Computed values

PBEsol+U+V (U and V by linear response) run on triclinic Na₃Li₄Cu₂Cl₁₁ (space group P-1, #2), element: Cu finished: largest magnetic moment on any atom calculated with PBEsol+U+V = 0.58 μ_B
r2SCAN run on triclinic LiTa₂O₄(AsO₄) (space group P1, #1) finished: mean atomic volume = 13.4 Å³/atom
r2SCAN run on tetragonal NaTl₂ (space group I4/mmm, #139) finished: mean atomic volume = 28.0 Å³/atom
r²SCAN+rVV10 run on CsCdAs (space group P-6m2) finished: theoretical density = 5.18 g/cc, cohesive energy = 2.25 eV/atom
PBE run on EuPtGe3 (space group I4mm) finished: magnetic moment = 0.00 μ_B/atom [experiment: saturation moment per atom 1.3 μB (BaNiSn3-type tetragonal, single crystal, in a saturating field, 1.85 K, magnetisation)]
r²SCAN+rVV10 run on monoclinic magnesium tetraphosphide (space group P2₁/c, #14) finished: formation energy from the elements = -0.40 eV/atom
r2SCAN run on tetragonal Tl₂CrBr₄ (space group P4/mmm, #123) finished: FM stabilisation energy with both spin configurations on a common structure = -20.9 meV per magnetic atom, Δ(E_AFM − EFM) per +1% volumetric strain = 0.73 meV per magnetic atom, FM/AFM ratio of local magnetic moment magnitudes = 1.00, (V_↑↑ − V_↑↓)/V_↑↓ = 0.32 %, relative decrease in the AFM stabilization energy for a 1% volume expansion = 3.5 %, energy difference EFM − E_AFM at the same geometry = 21 meV per magnetic atom
BEEF-vdW against the same mixture run on hexagonal KBe₂H₅ (space group P6mm, #183), compare: mixture finished: E(compound) − E(competing-phase mixture) in BEEF-vdW = -3 meV/atom
r²SCAN+U run on CdCoTc2O6 (space group R3) finished: largest atomic magnetic moment = 2.51 μ_B, μ0M = 0.30 T, E(lowest non-FM order) − E(FM) = -84 meV per magnetic atom
r2SCAN run on USbTe (space group P4/nmm) finished: theoretical density = 9.19 g/cc, energy above the convex hull of competing phases = -121 meV/atom, cohesive energy = 4.38 eV/atom, DOS at EF = 0.60 per eV per atom
r²SCAN+rVV10 run on KNH2 (space group P21/m) finished: formation energy from the elements = -0.45 eV/atom [experiment: formation enthalpy -28.3 kcal/mol (298 K)]
r2SCAN run on tetragonal ThCo₂Sn₂ (space group I4/mmm, #139) finished: mean atomic volume = 20.2 Å³/atom
HSE06 run on rhombohedral trisodium trithioarsenite (space group R3c, #161) finished: computed bandgap energy = 3.06 eV
HSE06 run on tetragonal CsCd₂TlP₂ (space group P4/nmm, #129) finished: computed bandgap energy = 1.10 eV
PBE run on orthorhombic lithium aluminum diselenide (space group Pna2₁, #33) finished: theoretical density = 3.35 g/cc, energy above the convex hull of competing phases = -81 meV/atom, cohesive energy = 3.67 eV/atom
r2SCAN run on monoclinic TcO(SeO₃)·H₂O (space group P2₁, #4) finished: computed minimum direct band gap = 1.33 eV
r2SCAN run on Gd7Pt6Bi7 (space group R3) finished: shear modulus G = 41 GPa, Young modulus = 107 GPa
r²SCAN with independent particles and HSE06's gap, where absorption reaches 1 per μm run on trigonal KAlTiO₄ (space group P-3, #147), gap: HSE06, wavelength: 589, thickness: 500 (remark: by direct transitions alone, 0.13 eV above the indirect gap) finished: photon energy at which the absorption coefficient reaches 1 μm⁻¹ = 6.65 eV
r²SCAN+U run on FeB3O6 (space group P63/m) finished: theoretical density = 2.67 g/cc
PBE run on cubic MgAgGe (space group F-43m, #216), spin-unpolarized finished: bulk modulus B = 60 GPa
r2SCAN run on monoclinic potassium iron disulfide (space group P2₁/c, #14) finished: magnetic moment = 0.00 μ_B/atom
PBE run on B2 NiGa (space group Pm-3m, #221) finished: bulk modulus B = 154 GPa
HSE06 run on monoclinic KLuTiO₄ (space group P2₁/m, #11) finished: formation energy from the elements = -3.05 eV/atom
HSE06 run on Mg2VF6 (space group P42/mnm) finished: Eg^HSE06 = 3.86 eV